Calculated properties

TaMoSe4, freestanding sheet, uniaxial strain ε_yy = -1.5%, y in-plane and ⊥ shortest lattice vector / rev-vdW-DF2 / WF: 5.63 eV
Ga2AlSb3 (Imm2), +1% uniaxial strain along [100] / DFT (PBE) / d_max from Al to its first coordination shell: 2.704 Å / mean lateral strain ε_lat: -0.232 %
Co2Cu3 (R-3m, No. 166), (0001) biaxial strain, ε = -1.5% / DFT (PBEsol) / total magnetic moment per atom: 0.59 μ_B/atom
In4PO4I (C2/m, No. 12), uniaxial [100] strain of +1% / DFT (PBEsol) / computed band-gap energy: 0.00 eV
La2ScAlO6 (R-3, No. 148) / SevenNet-0+D3(BJ) (machine-learned potential) / average volume per atom: 12.0 Å3/atom
WMo3Te8 (P-6m2, No. 187) / rSCAN (remark: doubtful) / m_h* (harmonic average over directions): 0.616 m_0
FeCo2Ni (P2/m, No. 10) / SCAN / total magnetic moment per atom: 1.74 μ_B/atom
rock salt SrS / DFT (PBE) (remark: without LO-TO splitting) / highest-frequency Γ mode without LO–TO splitting: 173 cm⁻¹ [measured: zone-centre TO phonon 185 cm⁻¹]
AgCu2Sn (Amm2, No. 38), +2% biaxial strain in (100), no Poisson relaxation / DFT (PBEsol) / density of states N(E) averaged over approximately E_F ± 0.2 eV: 0.269 states/eV per atom / elastic strain energy: 7.998 meV per atom / mean in-plane stress (negative in compression): 4.081 GPa
Cu2SbNi3O8 (P63mc, No. 186) / PBE+U / formation energy per atom: -1.25 eV per atom
HfSnSi2O8 (I-4m2, No. 119), (001) biaxial strain, ε = -1.5% / DFT (PBEsol) / mean in-plane stress (negative in compression): -5.980 GPa
Ga4PAs3 (Pmm2, No. 25) / GW (G₀W₀@PBE) / computed band-gap energy: 1.60 eV [measured: Ga4PAs3 (alloy, F-43m): band gap 1.72 eV (film, photoluminescence)]
Ge2N2O (Cmc21, No. 36), (100) biaxial strain, ε = -1.2% / DFT (PBE) / computed minimum direct band gap: 2.727 eV
WMoTe4, sheet, +0.8% biaxial strain in its plane / DFT (PBEsol) / IP: 4.87 eV
ZnCo2Ge (Fm-3m, No. 225), at a pressure of 8 GPa / DFT-LDA / density of states N(E) averaged over approximately E_F ± 0.2 eV: 0.742 states/eV per atom / mean Fermi velocity ⟨v_F⟩: 2.629 10⁵ m/s
1T-HfS2, (0001) biaxial strain, ε = -1% / PET-MAD-S 1.6+D3(BJ) (machine-learned potential) / elastic strain energy: 2.337 meV per atom / mean in-plane stress (negative in compression): -1.720 GPa
Ti5C2N3 (R-3m), +2% biaxial strain in the (0001) plane / GFN1-xTB (tight binding) / average volume per atom: 9.7 Å3/atom
MoReS3Se (P3m1, No. 156) / PBE+D3(BJ) / total magnetic moment per atom: 0.04 μ_B/atom
SrZrO3 (P4mm, No. 99) / DFT (r2SCAN) (remark: doubtful) / m_h* (harmonic average over directions): 1.633 m_0
TaVWN3 (Amm2, No. 38), at a pressure of 1.5 GPa / DFT (PBEsol) / average volume per atom: 9.7 Å3/atom
InGa3Al2As6 (P3m1, No. 156), (11-20) biaxial strain, ε = +1% / GFN1-xTB (tight binding) / elastic strain energy: 1.557 meV per atom / mean in-plane stress (negative in compression): 1.091 GPa
Pb6HgZnSe8 (P2/m, No. 10), (001) biaxial strain, ε = +2.4% / DFT (PBE) / elastic strain energy: 4.283 meV per atom / mean in-plane stress (negative in compression): 0.973 GPa
LaYAl2O6 (R32, No. 155) / SevenNet-l3i5 (machine-learned potential) / min. optical phonon freq. at Γ (imag. as negative): -86.19 cm⁻¹
HfVS4 (P-3m1, No. 164), (0001) biaxial strain, ε = -1% / PBE+D3(BJ) / total magnetic moment per atom: 0.17 μ_B/atom
Sb2AsPO8, freestanding sheet / r2SCAN+D4 / CBM effective mass: 1.03 m_0
Ba2CuTeSe6 (I4/m, No. 87) / DFT-LDA (remark: doubtful: it includes the strain energy of another functional's geometry) / formation energy per atom: -0.82 eV per atom
anatase TiO2 (I41/amd), -2% biaxial strain in the (110) plane / DFT (PBEsol) (remark: without LO-TO splitting) / highest-frequency Γ mode without LO–TO splitting: 635 cm⁻¹ [measured: unstrained TiO2 (anatase, I41/amd): highest zone-centre phonon 639 cm⁻¹ (powder, Raman)]
PtNiGa2 (P4/mmm), -1.2% biaxial strain in the (001) plane / DFT (PBEsol) / lattice parameter along the a axis: 2.980 Å / unit-cell parameter c: 5.983 Å / mass per unit volume: 12.29 g/cm3 / mean nearest-neighbour (NN) spacing: 2.548 Å / minimum first-shell distance around Ni: 2.509 Å / d_max from Ni to its first coordination shell: 2.509 Å
TlGaTi2S6 (Pmm2, No. 25), (001) biaxial strain, ε = +1.6% / DFT-LDA / average volume per atom: 21.9 Å3/atom
Ta2Mo2CN3 (P4/mmm, No. 123), at a pressure of 8 GPa / DFT-LDA / density of states N(E) averaged over approximately E_F ± 0.2 eV: 0.611 states/eV per atom
Cu2InGaO4 (P-3m1, No. 164), (0001) biaxial strain, ε = +2.4% / MACE-MPA-0+D3(BJ) (machine-learned potential) / elastic strain energy: 9.603 meV per atom / mean in-plane stress (negative in compression): 4.964 GPa
MgO (Fm-3m) / GW (G₀W₀@PBE) / computed band-gap energy: 6.90 eV [measured: band gap 7.77 eV]